First-principles data

Calculations on HfSiC2 in P3m1 (+1% uniaxial strain along [1-100]) with rSCAN yield a cell volume per atom of 13.1 Å³ per atom.
In experiments on CaPb3 (Pm-3m), the volume is 29.25 Å³/atom (diffraction). Calculations on cubic CaPb3 in Pm-3m with DFT-LDA yield a cell volume per atom of 27.7 Å³ per atom.
Measurements on Si2N2O (Cmc21) find a volume of 11.81 Å³/atom (diffraction). With PET-OMat-S (machine-learned potential), we obtain for Si2N2O in Cmc21 a cell volume per atom of 12.2 Å³ per atom.
With DFT (PBEsol), we obtain for tetragonal ZrTi2NbN4 in P4mm a cell volume per atom of 10.3 Å³ per atom.
Experimentally, Ag (P63/mmc) has a volume of 17.81 Å³/atom (diffraction). Calculations on hcp Ag in P63/mmc with PET-MAD-S 1.6 (machine-learned potential) yield a cell volume per atom of 17.5 Å³ per atom.
Measurements on NaCl (Fm-3m) at ambient pressure find a volume of 22.43 Å³/atom (diffraction). Calculations on rock salt NaCl in Fm-3m (P = 2 GPa) with DFT (PBEsol) yield a cell volume per atom of 20.5 Å³ per atom.
Calculations on CdZnS2 in P-4m2 with Stillinger-Weber (force field) yield a cell volume per atom of 22.2 Å³ per atom.
In the lab, TiB2 (P6/mmm) shows a volume of 8.55 Å³/atom (diffraction). With DFT (PBE), we obtain for AlB2-type TiB2 in P6/mmm a cell volume per atom of 8.6 Å³ per atom.
As measured, Rb2S (Fm-3m) has a volume of 37.31 Å³/atom (diffraction). With r2SCAN+rVV10, we obtain for antifluorite Rb2S in Fm-3m a cell volume per atom of 38.3 Å³ per atom.
Calculations on B2 TaMo with r2SCAN meta-GGA yield a cell volume per atom of 16.6 Å³ per atom.
When RuO2 (P42/mnm) is measured, the volume is 10.46 Å³/atom (diffraction). Calculations on rutile-type RuO2 with WC yield a cell volume per atom of 10.4 Å³ per atom.
With DFT (PBE), we obtain for ZrTaGe2 in P4/mmm a cell volume per atom of 19.3 Å³ per atom.
In experiments on MoAlB (Cmcm), the volume is 11.61 Å³/atom (diffraction). Calculations on MoAlB MAB phase in Cmcm with DFT-LDA yield a cell volume per atom of 11.2 Å³ per atom.
With DFT (PBE), we obtain for rhombohedral TlLuS2 in R-3m a cell volume per atom of 25.5 Å³ per atom.
With DFT (PBE), we obtain for InAlN2 in P3m1 a cell volume per atom of 13.2 Å³ per atom.
Experimentally, Li2PtAl (F-43m) has a volume of 13.47 Å³/atom (diffraction). Calculations on cubic Li2PtAl in F-43m with optB88-vdW yield a cell volume per atom of 13.9 Å³ per atom.